ZnTiIr2 in Fm-3m, substitutional tungsten impurity at the titanium site, 25% W doping; r2SCAN meta-GGA (remark: doubtful); density of states within about 0.4 eV of the Fermi level: 0.557 states/eV per atom
Mg3Zn2O5, thin (100)-oriented layer, thickness ≈ 13 Å, indexed as {211} in the underlying cubic cell, Cu substituted for the outermost Zn; DFT (PBEsol); mean distance to the nearest neighbour: 2.017 Å; height between the outermost atoms: 11.73 Å; distance from a replaced site to the nearest atom of the rest of the film: 1.876 Å
YBiI6 in R3, atomically thin sheet, 2-layer; PBE+D3(BJ); mean distance to the nearest neighbour: 3.033 Å; height between the outermost atoms: 10.45 Å; mean spacing of the layers: 6.898 Å
In6P3As2Sb in P3m1, substitutional tellurium impurity at the arsenic site (site 2 of 2), site fraction 1/6; DFT (PBEsol); lattice constant a: 4.319 Å; lattice constant c: 20.92 Å; mean distance from the doped site to its 4 nearest neighbours: 2.870 Å; change in volume per atom: 2.016 %
NbWSi4 in C2/m, neutral W-on-Nb antisite, 36-atom cell, from the pure elements; SevenNet-l3i5 (machine-learned potential); formation energy: 0.6 eV
(11-20)-oriented KYS2 surface in R-3m, 4.1 Å thick film; HSE06@PBE; ionization energy: 6.0 eV
Be2Li in Fd-3m, neutral lithium-on-beryllium antisite, simulation box of 48 atoms; DFT (PBE); mean outward shift of the defect site's first shell of neighbours: 0.100 Å; largest shift of a host atom: 0.126 Å
Ge5Si7 in P3m1; PBE0; theoretical widest gap near the Fermi level: 1.516 eV; theoretical gap between filled and empty levels: 1.516 eV
SrZrO2 in R3m; r2SCAN meta-GGA (remark: doubtful); hole mass (harmonic mean over directions): 1.389 m_e
Mg3CdCu8 in P-4m2; MACE-MPA-0 (machine-learned potential); formation energy: -0.1 eV per atom
gallium monosulfide in Pnnm; HSE06@PBE; theoretical band gap: 3.0 eV; vs experimental value: GaS (P63/mmc): band gap 2.5 eV
(100)-oriented Cs3BrI2 surface in Cmmm, 12.6 Å thick film; PBE+D3(BJ); ionization energy: 4.6 eV
NiSi, (100) film, about 8 Å thick, with Al for the outermost Si; DFT (PBEsol); work function: 4.2 eV
MgSnGe4O6 in Pmm2; HSEsol; theoretical band gap: 1.0 eV
(0001)-oriented WMo3 surface in R-3m, 5.4 Å thick film; DFT (PBEsol); density of states within about 0.2 eV of the Fermi level: 1.191 states/eV per atom
hafnium trialuminide in C2/m, neutral aluminum-on-hafnium antisite, 32-atom cell, Hf-rich growth conditions; PET-OMAD-S (machine-learned potential); formation energy: 2.6 eV
HfSnS2Se2 in C2/m, atomically thin sheet, 2-layer; DFT-LDA; density of states within about 0.2 eV of the Fermi level: 0.176 states/eV per atom
dirubidium sulfide in Pnma, neutral hydrogen interstitial, 24-atom cell, S-rich growth conditions; PET-OMat-S+D3(BJ) (machine-learned potential); formation energy: 1.2 eV
HfTiGe2Si2 in F222, (110) surface, 6.5 Å film; DFT (PBEsol); work function: 4.6 eV
CuAu-type NiPt; DFT (PBEsol); lattice constant a: 2.681 Å; lattice constant c: 3.566 Å; density: 16.44 g/cm³; mean distance to the nearest neighbour: 2.603 Å; shortest distance between two atoms: 2.603 Å
Pb3S2Se in P-3m1; DFT (PBEsol) (remark: without LO-TO splitting); highest zone-center phonon: 228 cm⁻¹
TiIrSi2 in P21/m, (010) surface, 8.0 Å film; DFT (PBE); work function: 4.6 eV
2H-gold; EAM (force field); volume: 17 Å³ per atom; vs experimental value: volume 17.77 Å³/atom (diffraction)
EuGe2-type barium silicide, neutral silicon self-interstitial, 54-atom cell, Si-rich growth conditions; DFT (PBE); formation energy: 2.5 eV